When wurtzite GaP [P63mc] (+0.75% biaxial strain in the (0001) plane) is calculated with PBE+D3, the calculated smallest direct gap is 1.200 eV. When GaP (P63mc) is measured, the band gap is 2.19 eV (nanostructure, film, 10 K, photoluminescence excitation). When KTlCl₂ [P3̄m1, trigonal] is calculated with r²SCAN, the calculated smallest direct gap is 4.183 eV.